compound & space group & case & method & remark & result & experiment \\
\hline
monoclinic hafnium titanium vanadium oxide Hf2TiVO8 & Pm & +2.25% equibiaxial strain in (010) & PBEsol & - & computed band gap 0.3 eV & - \\
MgZn2S3 & P3m1 & - & SevenNet-l3i5 (machine-learned potential) & - & E_f -1.0 eV per atom & - \\
monoclinic iron cobalt oxide FeCoO2 & P2/m & -0.75% equibiaxial strain in (100) & PBEsol & - & longest Co–neighbour distance in the first coordination sphere 2.095 Å; (100) out-of-plane strain 0.779 % & - \\
rhombohedral zirconium niobium nitride ZrNb5N6 & R32 & - & LDA & doubtful: the average over energy may be far from the value at the Fermi level itself, and can even change the other way & density of electronic states g(E) within roughly 0.4 eV on either side of the Fermi level 0.289 states/eV per atom & - \\
tetragonal barium lead tin oxide BaPb2Sn3O9 & P4/mmm & - & SCAN & doubtful: it includes the strain energy of another functional's geometry & E_f -1.9 eV per atom & - \\
RbKDy2S4 & C2/m & - & PET-OMat-S (machine-learned potential) & - & compression modulus 43 GPa & - \\
fcc gold & - & - & BLYP & - & compression modulus 135 GPa & bulk modulus = 173.2 GPa (fcc, 293 K) \\
GaAlAsSb & P3m1 & - & PW91 & doubtful & elastic constant C44 26.09 GPa; Poisson's ratio ν_H in the Hill approximation 0.266; estimated Vickers hardness (empirical correlation) 4.407 GPa; longitudinal acoustic velocity (polycrystalline average) 4.504 km s⁻¹; v_t (polycrystal) 2.544 km s⁻¹; θ_D from the mean sound velocity 280.8 K & - \\
δ-molybdenum mononitride & P63mc & -1% equibiaxial strain in (0001) & PET-MAD-S 1.6 (machine-learned potential) & - & average volume per atom 10 Å³/atom & unstrained MoN (P63mc): volume = 10.01 Å³/atom (diffraction) \\
cubic IrPt intermetallic & Pm-3m & keeping the CoPt lattice & LAK & - & density of electronic states g(E) within roughly 0.2 eV on either side of the Fermi level 1.201 states/eV per atom; mean carrier speed at the Fermi energy 4.361 10⁵ m/s & - \\
tetragonal As1 Cd1 Cl3 Mg2 & P4/mmm & - & PBE & - & E_f -1.1 eV per atom & - \\
trigonal Mo4 S4 Se3 Te1 & P3m1 & +1.5% equibiaxial strain in (0001) & PBE+D3(BJ) & - & average volume per atom 19 Å³/atom & - \\
brannerite-type zinc metavanadate & C2/m & - & GLLB-SC & - & orientationally averaged effective hole mass (harmonic average) 1.474 m₀ & - \\
beta-LiPb & Pm-3m & - & PET-MAD-S 1.6 (machine-learned potential) & - & average volume per atom 22 Å³/atom & volume = 21.84 Å³/atom (diffraction) \\
TiWN2 & P3m1 & - & PBE & - & average volume per atom 12 Å³/atom & - \\
L10 PdFe & P4/mmm & spins ferromagnetic & PBE & - & magnetic moment 1.6 μ_B/atom & PdFe (alloy, Fm-3m): saturation moment per atom = 1.685 μB (magnetic induction) \\
Cu2ZnSnS4 & I-4 & -2.4% biaxial strain in the (001) plane, other dimensions held & PBEsol & - & computed lowest direct bandgap 0.291 eV & - \\
orthorhombic cesium lead oxide Cs2PbO3 & Cmc21 & - & PBEsol+D3 & doubtful & orientationally averaged effective hole mass (harmonic average) 2.906 m₀ & - \\
trigonal gallium aluminum arsenide Ga2AlAs3 & P3m1 & - & PBE+SOC & doubtful: it includes the strain energy of another functional's geometry & E_f -0.4 eV per atom & - \\
monoclinic Ge1 O8 Si3 & C2/m & uniaxial [001] strain of +1% & PBEsol & - & computed band gap 3.7 eV & - \\
hexagonal WO3 & P6/mmm & - & PBEsol & - & average volume per atom 15 Å³/atom & volume = 14.99 Å³/atom (diffraction) \\
4H-gallium monoselenide & - & uniaxial [11-20] strain of -0.5% & MACE-MPA-0+D3(BJ) (machine-learned potential) & - & average volume per atom 25 Å³/atom & unstrained GaSe (P63mc): volume = 24.41 Å³/atom (diffraction) \\
cubic elemental sodium (Na) & Im-3m & - & PBE+D3(BJ) & - & density of electronic states g(E) within roughly 0.2 eV on either side of the Fermi level 0.438 states/eV per atom; mean carrier speed at the Fermi energy 11.03 10⁵ m/s; G_H 3.34 GPa; polycrystalline Young's modulus (Hill) 8.88 GPa; elastic constant C11 9.99 GPa; elastic constant C12 8.07 GPa & shear modulus = 2.1 GPa (Voigt-Reuss-Hill average of measured elastic constants), Young's modulus = 6.8 GPa (bcc), C11 = 7.59 GPa (single crystal, 298 K), C12 = 6.3 GPa (cubic, single crystal, 298 K, adiabatic) \\
tetragonal lead mercury sulfide PbHgS2 & P-4m2 & - & PBEsol & - & lowest optical-branch frequency at the BZ center (negative for an imaginary mode) 17.33 cm-1 & - \\
orthorhombic niobium tungsten molybdenum selenide NbW2MoSe8 & Imm2 & +1.5% equibiaxial strain in (010) & optB88-vdW & doubtful & density of electronic states g(E) within roughly 0.4 eV on either side of the Fermi level 0.276 states/eV per atom & - \\
trigonal indium gallium aluminum antimonide InGaAlSb3 & P3m1 & - & optB88-vdW & without LO-TO splitting & maximum zone-center phonon frequency (no LO-TO splitting) 300 cm-1 & - \\
tetragonal lead titanium tin oxide Pb2TiSnO6 & P4/mmm & - & PBEsol & - & orientationally averaged effective hole mass (harmonic average) 0.468 m₀ & - \\
orthorhombic lithium bismuth iodide LiBiI4 & Imma & -0.5% equibiaxial strain in (001) & PBE+D3(BJ) & - & electron band mass 0.37 m₀ & - \\
tetragonal Ho2 O8 P1 V1 & I-4m2 & - & PBE+U & - & E_f -3.4 eV per atom & - \\
tetragonal strontium lead fluoride SrPbF4 & P4/nmm & keeping the BaPbF4 lattice & rev-vdW-DF2 & - & electron band mass 0.69 m₀ & - \\
BaVCrO4 & Pmmn & - & PBE+U & - & lattice parameter a 6.069 Å; cell length b 12.38 Å; c-axis length 5.302 Å & - \\
bcc cobalt metal & - & - & PBEsol & - & magnetic moment 1.7 μ_B/atom & saturation moment per atom = 1.41 μB (bcc) \\